Simulation summary

When ZnTe (F-43m) is measured, the volume is 28.22 Å³/atom (diffraction). We ran WC on rock-salt ZnTe in Fm-3m and found that its average volume per atom is 22 Å^3/atom.

When NiAs-type MoN (+1.5% uniaxial strain along [1-100], other dimensions held) is calculated with PW91, the DOS within ~0.2 eV of E$_F$ is 0.471 states/eV per atom and the ⟨v$_F$⟩ is 6.869 10⁵ m/s.

When ZrNbCN in P4/mmm (+3.6% biaxial strain in the (001) plane, other dimensions held) is calculated with DFT-PBEsol, the min. optical phonon freq. at Γ (imag. as negative) is 179.6 cm-1.

When C$_2$Re in P6$_3$/mmc is calculated with DFT-r2SCAN, the formation energy from the elements is 1.4 eV per atom.